DFT results

Task: estimate the r²SCAN+D3 result for B19 PtTi.
Answer: spin moment of titanium 0.31 μ_B

Q: What does optB88-vdW give for TiBr2 [P-3m1]?
A: The formation energy per atom is -1.1 eV/atom.
In experiments on TiBr2 (P-3m1), the formation enthalpy is -402 kJ/mol (298.15 K).

Q: What does LDA give for AlNiY [P-62m]?
A: The formation energy per atom is -0.6 eV/atom.

Task: estimate the HSE06 result for D022 VNi3 [I4/mmm].
Answer: formation energy per atom -0.1 eV/atom

Q: What does AM05 give for spinel Sn3N4 [Fd-3m]?
A: The B_0 is 176 GPa.
Experiment gives it a bulk modulus of 149 GPa (γ, spinel, equation of state).

Q: What does LAK give for Heusler GaMnRu2 [Fm-3m]?
A: The a-axis lattice constant is 6.060 Å.
Experiment gives GaMnRu2 (Fm-3m) a = 5.992 Å (L21, 298 K).

Q: What does SCAN give for rocksalt CeS?
A: The elastic tensor component C33 is 201 GPa, the elastic tensor component C44 is 26.8 GPa and the elastic tensor component C66 is 26.8 GPa.

Q: What does optB88-vdW give for Bi2MnTe4 [R-3m] (remark: in its own antiferromagnetic order)?
A: The magnetization M is 0.0 μ_B/atom.

Task: estimate the revPBE+D3 result for zincblende CdSe.
Answer: a-axis lattice constant 6.088 Å
In experiments on it, a = 6.05 Å (cubic, 300 K).

Q: What does RPBE give for hematite (Fe2O3)?
A: The formation energy per atom is -1.2 eV/atom.
Experiment gives it a formation enthalpy of -825.5 kJ/mol (298 K).

Task: estimate the OFR2 result for half-Heusler ZrCoSb [F-43m].
Answer: elastic tensor component C33 291 GPa, elastic tensor component C44 71.6 GPa and elastic tensor component C66 71.6 GPa

Task: estimate the PET-OMAD, Reuss's bound at 300 K, on a structure that the potential relaxed and DFT didn't result for 211 MAX phase AlTa2C.
Answer: B_0 180 GPa
In experiments on AlTa2C (P63/mmc), the bulk modulus is 251 GPa (MAX phase).

Q: What does revPBE+D3 give for tetragonal Na3PS4 (remark: without LO-TO splitting)?
A: The highest optical phonon frequency at Γ is 554 cm⁻¹.
Experimentally, it has a highest zone-centre phonon of 570 cm⁻¹ (powder, 100 K, Raman).

Task: estimate the HSEsol result for Ag5IO6 [R-3c].
Answer: calculated E_g (direct) 1.20 eV
When it is measured, the band gap is 1.4 eV (optical).

Task: estimate the r²SCAN+D3 result for Nb4Sr5O15 [P-3c1].
Answer: a-axis lattice constant 5.656 Å and c lattice constant 22.835 Å
Measurements on it find a = 5.655 Å (powder X-ray diffraction).

Task: estimate the optB86b-vdW result for η-TiNi3 [P63/mmc].
Answer: G (polycrystalline average) 103 GPa, E (polycrystalline average) 265 GPa, isotropic transverse contraction ratio 0.285, elastic tensor component C11 354 GPa, elastic tensor component C12 140 GPa and elastic tensor component C13 119 GPa

Task: estimate the r2SCAN result for hexagonal GaInO3.
Answer: V/N 12 A^3/atom
Experiment gives GaInO3 (P63/mmc) a volume of 11.42 Å³/atom (diffraction).

Task: estimate the HSEsol result for tetragonal Mo5Si3 [I4/mcm].
Answer: formation energy per atom -0.4 eV/atom
Measurements on it find a formation enthalpy of -310.6 kJ/mol (298 K, thermochemical tables).

Task: estimate the r²SCAN+D4 result for rhombohedral Sb2Te3 [R-3m].
Answer: a-axis lattice constant 4.287 Å and c lattice constant 31.203 Å
Measurements on it find a = 4.25, c = 30.48 Å (hexagonal).

Q: What does vdW-DF3-opt2 give for NaNO2 [Imm2]?
A: The elastic tensor component C33 is 71.0 GPa, the elastic tensor component C44 is 13.9 GPa and the elastic tensor component C66 is 9.2 GPa.

Task: estimate the HSE06 result for CuSO4·5H2O [P-1].
Answer: calculated E_g (direct) 4.38 eV

Task: estimate the HSEsol result for antifluorite Li2Se.
Answer: V/N 17 A^3/atom
When it is measured, the volume is 18.05 Å³/atom (diffraction).

Task: estimate the vdW-DF-cx result for δ-Er2S3 [P21/m].
Answer: V/N 23 A^3/atom
Measurements on it find a volume of 22.95 Å³/atom (diffraction).

Task: estimate the r²SCAN+U result for CuCdSe2O6 [P21/c].
Answer: magnetization M 0.1 μ_B/atom

Task: estimate the HSE06 result for ZrSiO4 [I41/amd].
Answer: V/N 11 A^3/atom
Measurements on it find a volume of 10.91 Å³/atom (diffraction).

Task: estimate the OFR2 result for Hg3Tl2Se4 [C2/c].
Answer: a-axis lattice constant 12.021 Å, b-axis lattice constant 6.943 Å, c lattice constant 13.312 Å and lattice angle β 116.21 degrees

Q: What does vdW-DF2 give for NaBH4 [P42/nmc]?
A: The formation energy per atom is -0.4 eV/atom.
Measurements on NaBH4 (Fm-3m) find a formation enthalpy of -0.3258 eV/atom (298 K).

Task: estimate the HSE06 result for Bi2MoO6 [P21/c].
Answer: calculated E_g (direct) 4.07 eV

Task: estimate the PBE0 result for Ni3B2O6 kotoite.
Answer: calculated E_g (direct) 5.79 eV

Q: What does PBE+D3 give for orthorhombic PbCsBr3?
A: The V/N is 40 A^3/atom.
When it is measured, the volume is 39.83 Å³/atom (diffraction).

Task: estimate the rev-vdW-DF2 result for orthorhombic FeGdO3.
Answer: a-axis lattice constant 5.652 Å, b-axis lattice constant 7.629 Å and c lattice constant 5.315 Å
Experimentally, it has a = 5.346, b = 5.6, c = 7.662 Å (orthorhombic perovskite, 293 K, Pbnm setting, powder XRD, on the paper's own axes).

Task: estimate the LAK result for Rh2Si [Pnma].
Answer: spin moment of rhodium 0.00 μ_B